Simulation summary

Within DFT (LDA), Ni₄BGe (space group No. 123) is found to have a cell volume per atom of 11 Å³/atom. Within SevenNet-0 (machine-learned potential), Mg₂HgZnTe₄ (space group No. 156) is found to have a cell volume per atom of 34 Å³/atom. In2GaAlN4 (space group Amm2) (-1% uniaxial strain along [100]) was studied in revTPSS, where its cell volume per atom equals 13 Å³/atom. Within PET-OMat-S (machine-learned potential), BaCuIn (space group No. 12) is found to have a cell volume per atom of 29 Å³/atom. Within DFT-PBEsol, Zr₄MnPdP₂ (space group No. 6) is found to have a cell volume per atom of 17 Å³/atom. Measurements on C4H12Ag2N4O8Pt (P21/c) at ambient pressure find a volume of 10.39 Å³/atom (120 K, diffraction). Within r2SCAN+D3(BJ), C₄H₁₂Ag₂N₄O₈Pt (space group No. 14) (pressurized to 1.5 GPa) is found to have a cell volume per atom of 9 Å³/atom. Measurements on C38H22 (P21/c) at ambient pressure find a volume of 10.64 Å³/atom (173 K, diffraction). C₃₈H₂₂ (space group No. 14) (pressurized to 2 GPa) was studied in HSE06+D3, where its cell volume per atom equals 9 Å³/atom. In experiments on MgO (Fm-3m) at ambient pressure, the volume is 9.35 Å³/atom (300 K, diffraction). MgO (space group Pm-3m) (at 8 GPa) was studied in TPSS, where its cell volume per atom equals 9 Å³/atom. Within DFT (r2SCAN), Pd₂In₃ (space group No. 164) ((0001)-plane biaxial strain: +2.4%) is found to have a cell volume per atom of 21 Å³/atom. InGeP (space group No. 156) ((0001)-plane biaxial strain: +1.5%) was studied in hybrid DFT (HSE06), where its cell volume per atom equals 25 Å³/atom. Ni5Cu (space group P-6m2) (+0.75% biaxial strain in the (0001) plane) was studied in DFT (r2SCAN), where its cell volume per atom equals 11 Å³/atom. When unstrained Bi2O3 (P21/c) is measured, the volume is 16.47 Å³/atom (diffraction). Within DFT (r2SCAN), α-bismuth oxide (space group No. 14) ((001)-plane biaxial strain: +4.5%) is found to have a cell volume per atom of 18 Å³/atom. Experimentally, ZrO (Fm-3m) has a volume of 12.33 Å³/atom (diffraction). Within MACE-MPA-0 (machine-learned potential), hexagonal zirconium monoxide (space group No. 189) is found to have a cell volume per atom of 13 Å³/atom. Cu₂Ga₂STe₃ (space group No. 1) was studied in DFT (r2SCAN), where its cell volume per atom equals 25 Å³/atom. Mg₃Y₄Ga (space group No. 123) ((001)-plane biaxial strain: +4.5%) was studied in DFT-PBEsol, where its cell volume per atom equals 26 Å³/atom. Within DFT-PBEsol, Zn₂CdSe₃ (space group No. 36) is found to have a cell volume per atom of 24 Å³/atom. Within hybrid DFT (HSE06), Mg₄HgPbSe₄Te₂ (space group No. 8) ((010)-plane biaxial strain: -3%) is found to have a cell volume per atom of 30 Å³/atom. Within r2SCAN+D3(BJ), Bi₃SbSeTe₅ (space group No. 6) ((001)-plane biaxial strain: +0.5%) is found to have a cell volume per atom of 34 Å³/atom. RbSc5Te4Se4 (space group Cm) (+1.2% biaxial strain in the (001) plane) was studied in DFT-PBEsol, where its cell volume per atom equals 28 Å³/atom. Within PET-OMat-S (machine-learned potential), Co6TaSi4 (space group P-6m2) is found to have a cell volume per atom of 12 Å³/atom. In₂Ga₂SnO₈ (space group No. 12) was studied in DFT-PBEsol, where its cell volume per atom equals 12 Å³/atom. Within PET-OMat-S (machine-learned potential), Mn₂AlIn (space group No. 123) is found to have a cell volume per atom of 15 Å³/atom. In the lab, unstrained C22F14 (P21/c) shows a volume of 11.07 Å³/atom (173 K, diffraction). Within r2SCAN+D3(BJ), perfluoropentacene (space group No. 14) ((010)-plane biaxial strain: -3%) is found to have a cell volume per atom of 11 Å³/atom. Zr₂WMoS₈ (space group No. 25) was studied in rev-vdW-DF2, where its cell volume per atom equals 20 Å³/atom. In the lab, NbO (Pm-3m) shows a volume of 12.44 Å³/atom (diffraction). Within LAK, niobium monoxide (space group No. 129) is found to have a cell volume per atom of 12 Å³/atom. Within DFT-PBEsol, Pb2Sn2ZnS5 (space group R3m) is found to have a cell volume per atom of 23 Å³/atom. Within DFT (LDA), Sc₃GeN (space group No. 221) (pressurized to 12 GPa) is found to have a cell volume per atom of 14 Å³/atom. Within DFT-PBEsol, Zn₂HgSe₃ (space group No. 1) is found to have a cell volume per atom of 22 Å³/atom. CoFe5 (space group Amm2) was studied in DFT-PBEsol (remark: doubtful), where its cell volume per atom equals 10 Å³/atom. Within PET-OMat-S (machine-learned potential), VFe₂Pt₂ (space group No. 12) (uniaxial strain ε = +1% along [010]) is found to have a cell volume per atom of 14 Å³/atom. Within SevenNet-l3i5 (machine-learned potential), In₃Ga₂As₅ (space group No. 5) is found to have a cell volume per atom of 27 Å³/atom. Measurements on unstrained BaFe4O7 (P63/m) find a volume of 13.27 Å³/atom (diffraction). BaFe₄O₇ (space group No. 176) (uniaxial strain ε = +2.25% along [11̄00]) was studied in hybrid DFT (HSE06) (remark: not the ground state), where its cell volume per atom equals 14 Å³/atom.